Calculated properties

* ZrHfB2 (P4/mmm): GGA-PBE formation energy -0.40 eV atom⁻¹
* alpha-Li2O, at 2 GPa: rigid-ion Morse (force field) volume 8.1 Å^3/atom [experiment: Li2O (Fm-3m) at ambient pressure: volume = 8.18 Å³/atom (diffraction)]
* NbTaC2 (P-6m2): PET-MAD-S 1.6 (machine-learned potential) formation energy -0.61 eV atom⁻¹
* GaScN2 (P3m1), (0001) plane strained biaxially by +1%: GGA-PBE electron effective mass m* 0.20 m₀